First-principles data

CaPd2As2 [I4/mmm] (on the lattice of CaFe2As2) was studied in vdW-DF, where its average DOS within approximately ±0.2 eV of the Fermi level equals 0.511 states/eV per atom.
Within DFT-PBEsol, O3-NaScO$_2$ [R$\bar{3}$m, no. 166] (at 8 GPa) is found to have a ΔV/V$_0$ of -6.222 %.
L12 PdCu3 [Pm-3m] (+1.6% biaxial strain in the (001) plane) was studied in DFT-PBEsol, where its atomic volume equals 12.3 Å³/atom. When unstrained PdCu3 (Pm-3m) is measured, the volume is 12.56 Å³/atom (diffraction).
Within PET-OMat-S (machine-learned potential), body-centered cubic Nb (at 10 GPa) is found to have an atomic volume of 17.3 Å³/atom. Experimentally, Nb (Im-3m) at ambient pressure has a volume of 18.56 Å³/atom (diffraction).
Within DFT-PBE, cubic FeAg$_3$ [Pm$\bar{3}$m, no. 221] (remark: not the ground state) is found to have an average DOS within approximately ±0.4 eV of the Fermi level of 1.143 states/eV per atom, an electron spin polarization in an energy window around E$_F$ of -75.94 % and a maximum atom-resolved spin moment of 3.016 μ_B.
ScGaN2 [R-3m] (at 16 GPa) was studied in DFT-PBEsol, where its hole effective mass m$_h$* harmonically averaged over directions equals 0.658 m₀.
Within DFT-PBEsol, cubic ordered Zn$_{0.75}$Cd$_{0.25}$Te [P$\bar{4}$3m, no. 215] is found to have a ρ of 5.761 g/cm³, a mean nearest-neighbour (NN) spacing of 2.660 Å, a lattice constant a of 6.180 Å, an average nearest-neighbor distance around Cd (CN = 4) of 2.780 Å and an average nearest-neighbor distance around Zn (CN = 4) of 2.643 Å.
Within DFT-r2SCAN, tetragonal Pb$_2$SnSe$_3$ [I4/mmm, no. 139] is found to have an atomic volume of 28.8 Å³/atom.
orthorhombic YSc$_2$AlN$_4$ [Cmmm, no. 65] was studied in PET-OMAD-S+D3(BJ) (machine-learned potential), where its formation enthalpy equals -1.87 eV per atom.
cubic BN [F$\bar{4}$3m, no. 216] was studied in DFT-PBEsol, where its hole effective mass m$_h$* harmonically averaged over directions equals 0.518 m₀, its G$_{Hill}$ equals 388.2 GPa, its E$_{Hill}$ equals 872.0 GPa, its second-order elastic constant C$_{11}$ equals 792.2 GPa and its second-order elastic constant C$_{12}$ equals 182.2 GPa. In experiments on BN (F-43m), the shear modulus is 405 GPa (cubic, polycrystal, 298 K, binderless sintered, grain size 2-12 um), the Young's modulus is 909 GPa (single crystal), the C11 is 820 GPa (cubic (c-BN)) and the C12 is 190 GPa (cubic, 298 K).
Within r2SCAN+SOC, A15 Nb$_3$Ga is found to have a formation enthalpy of -0.24 eV per atom.
3C-SiC [F$\bar{4}$3m, no. 216] (at 4 GPa) was studied in DFT-PBE, where its VRH Poisson's ratio equals 0.173, its polycrystalline longitudinal sound velocity equals 12.22 km/s, its aggregate shear-wave velocity V$_S$ equals 7.684 km/s and its elastic Debye temperature θ$_D$ equals 1157 K. Experimentally, SiC (3C, F-43m) at ambient pressure has a Debye temperature of 1200 K (300 K). Experimentally, SiC (cubic, F-43m) at ambient pressure has a longitudinal speed of sound of 11.2 km/s. Experimentally, SiC (phase not stated) at ambient pressure has a transverse speed of sound of 7.5 km/s (ceramic, 298 K, hot-pressed). Experimentally, SiC (β, F-43m) at ambient pressure has a Poisson's ratio of 0.19.
tetragonal IrO$_2$ [P4$_2$/mnm, no. 136] ((001) biaxial strain, ε = +1.6%) was studied in SevenNet-l3i5 (machine-learned potential), where its energy difference ΔE with respect to the unstrained lattice equals 6.074 meV atom⁻¹ and its average in-plane stress (σ$_{xx}$ + σ$_{yy}$)/2 (tensile > 0) equals 5.385 GPa.
hexagonal ordered WGe$_{0.5}$Si$_{0.5}$ [P$\bar{6}$m2, no. 187] was studied in PET-MAD-S 1.6 (machine-learned potential), where its formation enthalpy equals 0.08 eV per atom.
Within PET-OMAD-S (machine-learned potential), AuCu3-type ScIn$_3$ [Pm$\bar{3}$m, no. 221] is found to have a compression modulus of 63 GPa.
niccolite (NiAs) was studied in DFT-PBE (remark: doubtful), where its ⟨v$_F$⟩ equals 5.221 10⁵ m/s.
delta-LiAlO$_2$ was studied in PET-OMat-S (machine-learned potential), where its atomic volume equals 8.0 Å³/atom. When LiAlO2 (P41212) is measured, the volume is 10.52 Å³/atom (diffraction).
Within PET-OMAD-S (machine-learned potential), WGeSi [I4mm] is found to have a formation enthalpy of -0.22 eV per atom.
Within DFT-PBEsol, H-phase Ti$_2$CS is found to have an atomic volume of 12.1 Å³/atom. Experimentally, it has a volume of 12.49 Å³/atom (diffraction).
hexagonal LiNbO$_2$ [P6$_3$/mmc, no. 194] ((0001) biaxial strain, ε = +0.75%) was studied in DFT (LDA), where its energy difference ΔE with respect to the unstrained lattice equals 1.738 meV atom⁻¹ and its average in-plane stress (σ$_{xx}$ + σ$_{yy}$)/2 (tensile > 0) equals 4.258 GPa.
Within PBE+D3(BJ), rhombohedral Al$_2$NP [R3m, no. 160] is found to have a lattice constant a of 3.444 Å, a lattice parameter c of 17.37 Å, a ρ of 2.763 g/cm³, a mean nearest-neighbour (NN) spacing of 2.025 Å, a minimum distance from P to its nearest neighbors of 2.245 Å and a longest P–neighbour distance in the first coordination sphere of 2.333 Å.
cubic TiWMoNi [F$\bar{4}$3m, no. 216] was studied in DFT-PBE, where its atomic volume equals 14.8 Å³/atom.
Within DFT-PBE, tetragonal Ta$_2$TiC$_3$ [I4/mmm, no. 139] is found to have an atomic volume of 10.9 Å³/atom.
CsCl-type LuAu ((001) biaxial strain, ε = +1.5%) was studied in PBE+D3(BJ) (remark: doubtful), where its energy difference ΔE with respect to the unstrained lattice equals 4.861 meV atom⁻¹.